First-principles data

rock-salt AlAs in Fm-3m / r2SCAN meta-GGA / bulk modulus: 92 GPa; vs lab value: AlAs (F-43m): bulk modulus = 74 GPa (X-ray diffraction in a diamond anvil cell)
MgSnGe2O7 in C2, #5 / r2SCAN meta-GGA / density: 4.945 g/cm³ / mean distance to the nearest neighbour: 1.802 Å / lattice constant a: 6.548 Å / lattice constant b: 8.587 Å / lattice constant c: 4.912 Å / β of the conventional cell: 103.3 °
SrCdPCl in Pmm2, #25 / DFT (PBE) / lowest optical phonon at the zone centre (negative if imaginary): 34.00 cm⁻¹
Na2ZrMoO6 in R3, #146 / DFT (PBEsol) / formation energy: -2.48 eV per atom
Nb4Pd3P8 in P-4m2, #115 / DFT (PBEsol) / density of states within about 0.4 eV of the Fermi level: 0.418 states/eV per atom
V2S5 in Pmmn, #59 / DFT (PBE) / volume: 28.5 Å³ per atom
TaReS2Te2 in P3m1, #156, biaxially strained by -1.5% in the (0001) plane / PBE+D3(BJ) / volume: 20.3 Å³ per atom
Sr2TiRuO6 in I4/m / DFT (PBE) / volume: 12.2 Å³ per atom
Pt3NiSi4 in Pm, #6, biaxially strained by -2% in the (010) plane / PET-OMat-S (machine-learned potential) / volume: 14.3 Å³ per atom
Fe4CoPt2Ni in Cm, #8, biaxially strained by -0.75% in the (001) plane / DFT (PBEsol) / volume: 12.1 Å³ per atom
cubic perovskite BaRuO3 / DFT-LDA / magnetic moment: 0.19 μB per atom; vs lab value: saturation moment per atom = 0.16 μB (3C cubic perovskite)
Ru2PS2Br in P21, +1.5% biaxial strain in the (001) plane / r2SCAN+SOC (remark: doubtful: the average over energy may be far from the value at the Fermi level itself, and can even change the other way) / density of states within about 0.4 eV of the Fermi level: 0.179 states/eV per atom
CoAuSi2 in Pmn21, #31 / r2SCAN meta-GGA / density of states within about 0.2 eV of the Fermi level: 0.328 states/eV per atom
Sc3InGa2N6 in C2/c, #15 / WC (remark: doubtful) / hole mass (harmonic mean over directions): 0.455 m_e
CuGaSSe in P3m1, #156, biaxially strained by +1% in the (11-20) plane / DFT (PBE) / density of states within about 0.2 eV of the Fermi level: 0.272 states/eV per atom / mean Fermi velocity: 2.362 10⁵ m/s / energy relative to the unstrained cell: 1.277 meV/atom / mean in-plane stress, positive in tension: 0.968 GPa
Mg3ZnO4 in Cmmm, #65, -0.8% uniaxial strain parallel to [010] / HSE06@PBE / computed band gap: 5.01 eV